Simulation summary

At the PBE+U level, Ni3AsF12 (Im-3m) shows a net magnetic moment of 0.31 μB per atom.
According to RPBE, Mn1 Pt1 Te2 (P-3m1) has a net magnetic moment of 0.93 μB per atom.
At the DFT (r2SCAN) level, ordered Ta<sub>0.6</sub>Nb<sub>0.4</sub>N (Amm2) (biaxial ε<sub>∥</sub> = +1%, (001) plane) shows a volume of 11.0 Å³ per atom.
At the DFT (r2SCAN) level, ordered Zn<sub>3</sub>Sn<sub>0.5</sub>Ge<sub>0.5</sub> (Pmm2) shows a volume of 17.4 Å³ per atom.
At the DFT-PBE level, Co6 Fe1 Mn1 (Fm-3m) shows a bulk modulus of 142 GPa.
At the PET-OMat-S (machine-learned potential) level, Cl6 Cs1 Li1 Pb2 (P4/mmm) shows a volume of 36.8 Å³ per atom.
According to rSCAN, FePb2TaO6 (C2/m) has a largest spin moment on one atom of 4.132 μB. Experimentally, FePb2TaO6 (alloy, R3m) has an ordered moment of 3.08 μB (for Fe, 10 K, neutron powder diffraction).
According to PET-OMat-S+D3(BJ) (machine-learned potential), ordered Hg<sub>0.5</sub>Zn<sub>0.5</sub>Te (P-4m2) (-2.25% strain applied along the [110] axis) has a lowest optical phonon at the zone centre (negative if imaginary) of 26.50 cm⁻¹.